DFT results

[HISS] Ta3IrNi2 [P4/mmm, #123]: theoretical energy band gap = 0.00 eV
[HSE06+D3(BJ)] C2HgN2 [I-42d, #122]: theoretical energy band gap = 6.16 eV
[HSE06] AgTeS [P1, #1]: theoretical energy band gap = 1.03 eV
[r2SCAN+SOC] Ta2WSiC4 [P3m1, #156], biaxial ε_∥ = -0.8%, (0001) plane: theoretical energy band gap = 0.00 eV
[HSE06] ordered ZrSi0.5Ge0.5O4 [I-4m2, #119], biaxial ε_∥ = -1%, (110) plane: theoretical energy band gap = 6.47 eV
[DD-RSH-CAM] BaNbNO2 [P4mm, #99]: theoretical energy band gap = 3.42 eV; vs lab value: BaNbNO2 (Pm-3m): optical gap 1.82 eV (powder, 298 K, absorption onset, UV-Vis reflectance)
[HISS+SOC] Cu2CdGeS4 [I-42m]: theoretical energy band gap = 2.11 eV; vs lab value: Cu2CdGeS4 (orthorhombic wurtzite-like, Pmn21): band gap 2.05 eV (quoted from earlier experiment)
[HSE12s] AgZnInSe3 [P1, #1]: theoretical energy band gap = 1.09 eV
[LDA (VWN)] ZrTe2 (zirconium ditelluride) [R-3m, #166]: theoretical energy band gap = 0.00 eV
[LAK] ZrCo2Si2 [I4/mmm, #139]: theoretical energy band gap = 0.00 eV
[HSE06] MoPt2 [I4/mmm], on the lattice of TaPt2: theoretical energy band gap = 0.00 eV
[DD-r2SCANH] Ag2Al2Se3Te [C2]: theoretical energy band gap = 2.58 eV
[N12] RhNiAg4 [Pmmm, #47]: theoretical energy band gap = 0.00 eV
[HSE06] InGeSbSe4 [R3m], +2.25% shear strain between [11-20] and [0001]: theoretical energy band gap = 0.22 eV
[HSE12] Pb2CdS2Se [P1, #1]: theoretical energy band gap = 1.60 eV
[HSEsol] YNi2Al [P63/mmc, #194]: theoretical energy band gap = 0.00 eV
[HSE06] LaGeN2F [Cmcm, #63], uniaxially strained by -2.4% along [100], zero transverse strain: theoretical energy band gap = 2.63 eV
[WC] TaZrC [P3m1, #156], in the HfZrC lattice: theoretical energy band gap = 0.00 eV
[r2SCAN+SOC] Pd4CuIn3 [P4/mmm, #123]: theoretical energy band gap = 0.00 eV
[HSE06] LaSeF (lanthanum fluoride selenide) [R-3m, #166]: theoretical energy band gap = 3.05 eV; vs lab value: LaSeF (P4/nmm): band gap 2.3 eV (powder, diffuse reflectance)
[LDA] MoSe3 (molybdenum triselenide) [Imma, #74]: theoretical energy band gap = 0.00 eV
[r2SCAN] Sn2WS5Se [P3m1, #156]: theoretical energy band gap = 0.00 eV
[HSE06] WRuCoCu [Pmmm, #47]: theoretical energy band gap = 0.00 eV
[r2SCAN] Ge4PbC3 [P3m1, #156]: theoretical energy band gap = 0.00 eV
[HSE06] Sn2PtSe3S3 [P1, #1]: theoretical energy band gap = 1.82 eV
[HSE06] RaBaSe2 [R-3m, #166]: theoretical energy band gap = 2.93 eV
[HSE06] Ag3AuTe2 [R32, #155]: theoretical energy band gap = 1.70 eV; vs lab value: Ag3AuTe2 (cubic petzite, I4132): band gap 0.58 eV (powder, 300 K, UV-Vis-NIR diffuse reflectance)
[GW (G₀W₀@PBEsol)] Cs2Bi2O5 [P1, #1], [100] axis strained uniaxially by -0.75%: theoretical energy band gap = 2.71 eV
[DD-RSH-CAM] AuSiAs [R3m, #160], [11-20] axis strained uniaxially by -1.5%: theoretical energy band gap = 1.15 eV
[HSE06] wurtz-kesterite Ag2ZnSiS4, uniaxially strained by -3% along [001], zero transverse strain: theoretical energy band gap = 3.02 eV; vs lab value: unstrained Ag2ZnSiS4 (Pc): optical gap 3.28 eV (at an unstated temperature, by diffuse reflectance spectroscopy)
[rMS-RPBEl] LuAl2GaN4 [Pmm2]: theoretical energy band gap = 2.43 eV
[PBEsol] Zr5Cd [P4/mmm, #123]: theoretical energy band gap = 0.00 eV